Cs2B12H12 (Fm-3): theory against experiment

Volume. Measurements give 13.80 Å³/atom (diffraction). Calculations give 13.77 Å³/atom with r²SCAN.